Computed values

tetragonal CuSrO$_2$ (biaxially strained by -3.6% in the (100) plane) was studied in r²SCAN, where its c-axis length equals 3.324 Å, its mass per unit volume equals 6.065 g/cc, its avg. NN distance r$_{NN}$ equals 2.070 Å, its smallest first-neighbour distance of strontium equals 2.512 Å, its maximum first-shell bond length around strontium equals 2.603 Å and its perpendicular strain ε$_⊥$ along the (100) normal equals 2.557 %. In experiments on unstrained CuSrO2 (Cmcm), the density is 5.32 g/cm³ (single crystal, X-ray density). In experiments on unstrained CuSrO2 (P4/mmm), a = 3.926, c = 3.432 Å (powder).